First-principles data

crystal	space group	case	theory	remark	result	expt.
stishovite (silica)	-	(001)-oriented surface, 8.1 Å slab	r²SCAN+D4	-	E_vac − E_CBM 4.05 eV	SiO2 (amorphous): electron affinity 0.9 eV (300 K, approximate)
hexagonal niobium tin sulfide (NbSnS₂)	P6₃/mmc, No. 194	substitutional manganese impurity at the tin site (MnSn), 1 of 8 replaced	r2SCAN	-	substitutional energy -0.05 eV	-
HfO2	Pca21	(100) surface, 10.5 Å film	HSE06	-	ionization potential (IP) 8.15 eV	-
monoclinic Pt₈GeSi₃	P2/m, No. 10	neutral silicon vacancy defect (VSi) (site 1 of 2), 24-atom supercell	PBEsol	-	density of states N(E) averaged over approximately EF ± 0.4 eV 0.322 states/eV per atom	-
tetragonal intermetallic RuRhAl₂	P4/mmm, No. 123	(110)-oriented surface, 8.5 Å slab	PBE	-	specific surface energy 2.14 J/m2	-
InN	F-43m	-	AM05	-	atomic volume 15.5 Å^3/atom	InN (P63mc): volume 15.39 Å³/atom (diffraction)
Na2PdC2	P-3m1	(11-20) surface, 4.5 Å film	r2SCAN	-	ionization potential (IP) 3.25 eV	-
monoclinic aluminum niobium nitride (Al₃Nb₃N₈)	Pm, No. 6	-	LDA	doubtful: it includes the strain energy of another functional's geometry	ΔEf -1.23 eV per atom	-